DFT results

Compound	Symmetry	System	Functional	Remark	Result	measured
zinc-blende SiGe	F-43m	(110) surface, 13.7 Å film, hydrogen-capped	rSCAN	-	CBM depth below vacuum 3.5 eV	-
GaAl4Sb5 (gallium aluminum antimonide)	Cm	-	LDA	-	calculated maximum gap around the Fermi energy 0.829 eV; calculated gap between the highest occupied and lowest unoccupied levels 0.829 eV	Al0.8Ga0.2Sb (alloy, F-43m): band gap = 1.49 eV (300 K, cast ingot, p-type 8.6e17 to 2.8e18 cm-3, optical)
AlNbO4 (aluminum niobium oxide)	I-4m2	neutral point defect Nb_Al, vs. pure elements, 30 atoms/cell	PBEsol	-	formation enthalpy 1.1 eV	-
intermetallic La3In	Fm-3m	-	RPBE	-	volume per atom 35 Å^3/atom	La3In (Pm-3m): volume = 32.88 Å³/atom (diffraction)
Ge3Si7C2	Cm	-	r2SCAN	-	lattice constant a 15.79 Å; unit-cell parameter b 3.596 Å; c lattice constant 7.377 Å; crystallographic density Dx 3.572 g/cc; average nearest-neighbor distance 2.100 Å; ∠(a, c) of the conventional cell 103.4 degrees	-
RbNaF2 (rubidium sodium fluoride)	P4/mmm	(110)-oriented surface, film thickness 13.2 Å	LAK	-	calculated smallest direct gap 5.223 eV	-
In4GaAs2Bi3	I-4m2	-	r2SCAN	-	volume per atom 33 Å^3/atom	-
Ta3Cu	Pm-3m	(111) surface, 7.0 Å film	PBEsol	-	N(E) within ~0.2 eV of EF 1.041 states/eV per atom	-
Cu2InAlO4 (copper indium aluminum oxide)	P-3m1	-	PBE+U	-	calculated VBM–CBM gap 1.1 eV	-
Si2GeN4	P2_1/m	-	MS2	doubtful: it includes the strain energy of another functional's geometry	heat of formation -0.8 eV/atom	-
PbSiGe2	Pmm2	point defect Ga_Pb, substituted fraction x = 1/8	r2SCAN	-	N(E) within ~0.4 eV of EF 0.123 states/eV per atom	-
SnSiGe2	C2/m	(001)-oriented surface, 7.1 Å thick hydrogen-passivated film	PBE	-	CBM depth below vacuum 3.7 eV	-